Calculations on Cu5Zn (space group P-3m1) ((11-20)-plane biaxial strain: -2.4%) with PBEsol yield an atomic volume of 11.4 Å^3/atom.

Calculations on Sr2ZrSnO6 (space group I4/m) (-0.8% uniaxial strain along [001]) with PBEsol yield a strain-induced change in total energy of 0.812 meV/atom and a uniaxial stress σ (positive in tension) of -2.278 GPa.

With PBE, we obtain for KLaRu2O6 (space group P4/mmm) (under uniaxial strain of +2.4% in the [001] direction, other dimensions fixed) (remark: doubtful) a net magnetic moment μ of 0.23 Bohr magnetons per atom.

With PBEsol, we obtain for InKH2O2 (space group C2) (remark: doubtful: the gap is so narrow that the bands may be inverted) a harmonic average of the effective mass of holes over crystal directions of 0.046 m_0.

Calculations on H3TeCCl3 (space group P21/c) (uniaxial strain ε = -2% along [010]) with HSE06@PBE yield a computed band gap of 4.03 eV.

Calculations on cadmium carbonate (CdCO3) (space group R-3c) (fixed MgCO3 cell) with PBE yield a lowest zone-centre optic mode frequency (negative when imaginary) of -131.8 cm^-1, a direction-averaged optical dielectric constant of 3.424, a long-wavelength refractive index n_∞ averaged over polarisation directions of 1.851 and a birefringence n_∥ − n_⊥ relative to the optic axis of -0.241. In the lab, unstrained CdCO3 (calcite type, R-3c) shows a refractive index of 1.607 (at 589 nm, along c).

Calculations on hexagonal diamond silicon (space group P63/mmc) ((10-10)-plane biaxial strain: +1%) with PBE yield an average electron effective mass of 0.28 m_0. Experiment gives unstrained Si (Fd-3m) an electron mass of 0.26 mₑ (a conductivity mass).

Calculations on IrPd3Si4 (space group Pm) with PBE yield a mean density of states in a window of roughly ±0.2 eV centred on E_F of 0.234 states/eV per atom.

Calculations on Cd4SSeTe2 (space group Pm) (at 2 gigapascals) with PW91 yield an average electron effective mass of 0.06 m_0.

Calculations on HfMoO5 (space group Pmn21) (uniaxial strain ε = -1.2% along [010]) with PBE yield a strain-induced change in total energy of 1.783 meV/atom and a uniaxial stress σ (positive in tension) of -3.055 GPa.

With BLYP, we obtain for manganese selenide (MnSe) (space group P63/mmc) a largest atomic spin magnetic moment of 4.077 Bohr magnetons.

With r²SCAN+rVV10, we obtain for 2H-silicon carbide (space group P63mc) (initially wurtzite) (remark: doubtful: it includes the strain energy of another functional's geometry) an energy relative to the R3m phase of 4.37 meV/atom.

With PBE+D3(BJ), we obtain for CdZnTeSe (space group R3m) a computed band gap of 0.76 eV.

Calculations on Zr3GeO8 (space group C2/m) with MACE-MPA-0+D3(BJ) (machine-learned potential) yield a lowest zone-centre optic mode frequency (negative when imaginary) of 46.06 cm^-1.

Calculations on Mg2Cd2HgSe5 (space group R3m) with PBEsol yield an E_f of -0.74 eV atom⁻¹.

With PBE+D3, we obtain for GeSi2N4 (space group Pm) (-3% uniaxial strain along [010]) a computed minimum vertical band gap of 3.995 eV.

With rev-vdW-DF2, we obtain for SnCd3Se2Te2 (space group Pm) (fixed SnGe3Se2Te2 cell) a mean density of states in a window of roughly ±0.2 eV centred on E_F of 0.228 states/eV per atom.

With PW91, we obtain for Li3Ge (space group Fm-3m) (on the lattice of In3Ge) an average electron speed at the Fermi level of 5.478 10⁵ m/s.

With GFN1-xTB (tight binding), we obtain for WMoS3Se (space group Cm) ((100)-plane biaxial strain: +1.5%) an average electron effective mass of 0.70 m_0.

With r²SCAN+D3(BJ), we obtain for PbTiBr6 (space group P312) (remark: doubtful) an average electron effective mass of 3.69 m_0.

Calculations on AuAlBr4 (space group R-3m) with rVV10 yield a mean density of states in a window of roughly ±0.2 eV centred on E_F of 1.011 states/eV per atom.

Calculations on K2Ni5Sn3 (space group I4/mmm) with PBE yield a net magnetic moment μ of 0.00 Bohr magnetons per atom.

With PBEsol, we obtain for ZrRuSi (space group P-62m) ((11-20)-plane biaxial strain: +3%) a mean density of states in a window of roughly ±0.2 eV centred on E_F of 0.455 states/eV per atom, a strain-induced change in total energy of 28.96 meV/atom and a mean in-plane stress (negative in compression) of 9.712 GPa.

Calculations on SnSi4C5 (space group P3m1) (uniaxial strain ε = +1% along [1-100]) with GFN1-xTB (tight binding) yield a computed band gap of 1.81 eV.

With PBEsol, we obtain for BaSrTiSnO6 (space group F-43m) a lowest zone-centre optic mode frequency (negative when imaginary) of -65.21 cm^-1 and a direction-averaged optical dielectric constant of 5.133.

Calculations on RhCoAl2 (space group P4/mmm) (under uniaxial strain of +1.5% in the [100] direction, other dimensions fixed) with PBE (remark: without LO-TO splitting) yield a highest phonon wavenumber at q = 0 (without LO–TO splitting) of 361 cm^-1.

Calculations on MnFe2Al (space group R-3m) with WC yield a net magnetic moment μ of 0.00 Bohr magnetons per atom. Measurements on MnFe2Al (Fm-3m) find a saturation moment per atom of 0.3425 μB (2 K, spontaneous magnetization).

With PET-OMat-S (machine-learned potential), we obtain for InGaN2 (space group Cm) (uniaxial strain ε = -1.6% along [100]) a strain-induced change in total energy of 2.173 meV/atom and a uniaxial stress σ (positive in tension) of -3.139 GPa.

Calculations on Al2NTe (space group R-3m) with PBEsol yield a mean density of states in a window of roughly ±0.2 eV centred on E_F of 0.315 states/eV per atom and an average electron speed at the Fermi level of 7.816 10⁵ m/s.

With PBEsol, we obtain for Sc2GeSiO7 (space group Cm) a cell length a of 6.478 Å, a b of 8.611 Å, a unit cell dimension c of 4.823 Å, a mass density of 3.824 g/cm³ and an average nearest-neighbor distance of 1.753 Å.

With PBEsol, we obtain for PtNi3GeSi3 (space group Pm) (+2% uniaxial strain along [100]) an atomic volume of 13.0 Å^3/atom.

Calculations on Cd5HgS2Se4 (space group P3m1) with PET-OMat-S (machine-learned potential) yield an atomic volume of 28.8 Å^3/atom.